Ca2 Fe1 O6 Ta1 in R3, No. 146 | r2SCAN+U | energy advantage of parallel spin alignment over the best alternative arrangement -16 meV per magnetic atom
Gd211 in P4/mbm, No. 127 | PBE | average volume per atom 14.1 Å³/atom; vs lab value: BaGd2CuO5 (Pnma): volume = 14.16 Å³/atom (diffraction)
Ag1 Bi2 Cs1 Rb4 in R-3m, No. 166 | r2SCAN+rVV10 | magnetic moment per atom 0.00 μ_B/atom
Re2 Si1 Ta2 in P-3m1, No. 164 | r2SCAN | average volume per atom 17.4 Å³/atom
Ag2 Ba9 S8 in R-3m, No. 166 | PBE | average volume per atom 33.0 Å³/atom
As12 La1 Os3 Re1 in R-3, No. 148 | r2SCAN | average volume per atom 18.8 Å³/atom
Cs1 O2 V1 in Pnma, No. 62 | PBE+U | average volume per atom 19.9 Å³/atom
L12 LuPd₃ | r2SCAN | bulk modulus B 149 GPa